Q: What does DFT-r2SCAN give for BiK₃S₃ (201) (P2₁3, No. 198)?
A: The surface energy γ is 0.30 J m-2.

Q: What does r²SCAN+rVV10 give for MoWPb₂O₈ (I4̄, No. 82)?
A: The shear modulus is 28 GPa and the E is 75 GPa.

Q: What does DFT-r2SCAN give for PtCe₄O₉ (Fmmm, No. 69)?
A: The formation energy from the elements is -3.23 eV atom⁻¹.

Task: estimate the DFT-HSE06 result for aluminum telluride (Cc, No. 9).
Answer: computed min. direct gap 2.30 eV, ρ 4.45 g/cc and formation energy with respect to competing phases 22 meV/atom
Experiment gives Al2Te3 (defect wurtzite) a density of 4.5 g/cm³. Experiment gives Al2Te3 (hexagonal, P63mc) a band gap of 2.3 eV.

Q: What does DFT-r2SCAN give for Au2InAl2Sn (P4/nmm)?
A: The shear modulus is 30 GPa and the E is 81 GPa.

Q: What does r²SCAN+rVV10, against HSE06's band edges give for the Sb_Sn defect in Sn₃Li₂O₇ (P1̄, No. 2)?
A: The donor ionisation energy (E_C − E_D) is 0.66 eV and the depth of the deepest CTL from the closest band edge is 0.66 eV.

Q: What does DFT-r2SCAN give for Hf₇ScN₁₀ (301̄) (Pm, No. 6)?
A: The surface energy γ is 1.39 J m-2.

Q: What does DFT (LDA) give for monoclinic Dy2O3 (C2/m)?
A: The cell volume per atom is 13.1 Å³/atom.
Experiment gives Dy2O3 (Ia-3) a volume of 15.01 Å³/atom (diffraction).

Task: estimate the DFT-HSE06 result for CoZnNa₂O₄ (P2/c, No. 13).
Answer: computed min. direct gap 2.65 eV

Task: estimate the DFT-r2SCAN result for Zr₆PaGdO₁₆ (I4̄m2, No. 119) (remark: the magnetic order is undecided).
Answer: magnetization M 0.29 μB/atom

Q: What does DFT-HSE06 give for GaHgLiS₃ (C222₁, No. 20)?
A: The formation energy from the elements is -0.85 eV atom⁻¹.

Q: What does the study of adsorption in HSE06 (starting from r²SCAN's structures) give for the (001) surface of Zr2GePS2 (P-4m2)?
A: The HSE06 adsorption energy of H is 0.81 eV, the energy of adsorption of CO from the Heyd–Scuseria–Ernzerhof (HSE06) functional is -0.26 eV and the HSE06-calculated ΔE_H* − ΔE_CO* is 1.07 eV.

Task: estimate the DFT-r2SCAN result for PbNi₄Ta (F4̄3m, No. 216).
Answer: maximum local magnetic moment 0.33 μB, saturation magnetization 0.17 T, abs((N_↑ − N_↓)/(N_↑ + N_↓)) at E_F 36 % and energy advantage of parallel spin alignment over the best alternative arrangement 18 meV per magnetic atom

Q: What does DFT-r2SCAN give for Al₄Zr₃C₆ (R3̄m, No. 166)?
A: The formation energy from the elements is -0.58 eV atom⁻¹.

Task: estimate the DFT-r2SCAN result for GaMgON (Pca2₁, No. 29).
Answer: ρ 4.39 g/cc, formation energy with respect to competing phases 131 meV/atom and E_coh 4.73 eV atom⁻¹

Q: What does DFT-r2SCAN give for YNi4Zn (F-43m)?
A: The magnetization M is 0.00 μB/atom.